CCa$_2$O$_4$Sc$_3$ (space group I4/mmm), spin-paired calculation; DFT (r2SCAN); mean atomic volume: 12.4 Å³ per atom
As$_2$O$_3$ (arsenic(III) oxide) (space group Cc); DFT (r2SCAN); mean atomic volume: 17.1 Å³ per atom [expt.: As2O3 (P21/c): volume 16.34 Å³/atom (298 K, diffraction)]
ordered Na$_{0.5}$Li$_{0.5}$MgCl$_3$ (space group C2/m); r2SCAN+rVV10; mean atomic volume: 21.8 Å³ per atom
ThVN3 (space group R3c); DFT (r2SCAN); mean atomic volume: 11.9 Å³ per atom
Al$_{12}$HSr$_2$ (space group Pm), spin-paired calculation; DFT (r2SCAN); mean atomic volume: 19.1 Å³ per atom
AgInTe$_4$Zn$_2$ (space group I$\bar{4}$2m); DFT (r2SCAN); mean atomic volume: 31.2 Å³ per atom
dolomite-type BaTi(BO3)2 (space group R-3); DFT (r2SCAN); mean atomic volume: 12.0 Å³ per atom [expt.: volume 11.92 Å³/atom (diffraction)]
B2 ScZn (space group Pm-3m); DFT (r2SCAN); mean atomic volume: 18.5 Å³ per atom [expt.: volume 18.80 Å³/atom (diffraction)]
As$_4$Mg (space group P4$_1$2$_1$2); DFT (r2SCAN); mean atomic volume: 23.5 Å³ per atom [expt.: volume 22.91 Å³/atom (diffraction)]
LiGaGe (space group P63mc); DFT (PBE); mean atomic volume: 17.7 Å³ per atom [expt.: volume 17.07 Å³/atom (diffraction)]
ThPtAlGe2 (space group I4mm); r2SCAN+rVV10; mean atomic volume: 19.4 Å³ per atom
AlOs$_2$Ta (space group Fm$\bar{3}$m); DFT (r2SCAN); mean atomic volume: 14.8 Å³ per atom
BaCl$_2$·H$_2$O (space group Pnma); DFT (r2SCAN); mean atomic volume: 18.9 Å³ per atom
CrSn$_3$Ti$_4$ (space group P$\bar{3}$1m); DFT (r2SCAN); mean atomic volume: 18.6 Å³ per atom
AsBaNi (space group Pnma); DFT (r2SCAN); mean atomic volume: 24.5 Å³ per atom
SnTb2I2 (space group R-3m, No. 166); vdW-DF3-opt2; mean atomic volume: 34.2 Å³ per atom